Calculated properties

* Cs2SnGeBr3Cl3 (space group Pmmm, orthorhombic), +1.5% biaxial strain in the (001) plane: PBEsol (remark: doubtful) strain energy 2.433 meV per atom
* Ga3AlO6 (gallium aluminum oxide) (space group Cm, monoclinic), +2% uniaxial strain along [001]: HSE06@PBE calculated E_gap 4.39 eV [measured: Al0.5Ga1.5O3 (alloy, monoclinic beta, C2/m): band gap = 5.15 eV (film, XPS energy loss onset)]
* LiIr intermetallic (space group P-6m2, hexagonal), +6.75% shear strain between [0001] and [11-20]: revTPSS (remark: doubtful) average electron speed at the Fermi level 4.827 10⁵ m/s
* Zr2SeS (space group Imm2, orthorhombic): GFN1-xTB (tight binding) vt (polycrystal) 2.355 km s⁻¹, Debye temperature from elastic constants 282.9 K
* NaCuSe (sodium copper selenide) (space group P4/nmm, tetragonal), +2.4% biaxial strain in the (110) plane: PBE lowest optical-branch frequency at the BZ center (negative for an imaginary mode) 38.83 cm-1
* TiZrTe4 (titanium zirconium telluride) (space group P2/m, monoclinic), +2.4% uniaxial strain along [010], other dimensions held: rev-vdW-DF2 (remark: doubtful) DOS within ~0.2 eV of EF 0.386 states/eV per atom
* PbPTe3 (space group P21/c, monoclinic): LDA calculated E_gap 0.42 eV
* beta-InSe: HSE06@PBE calculated E_gap 0.98 eV [measured: band gap = 1.34 eV (12 K, photoluminescence)]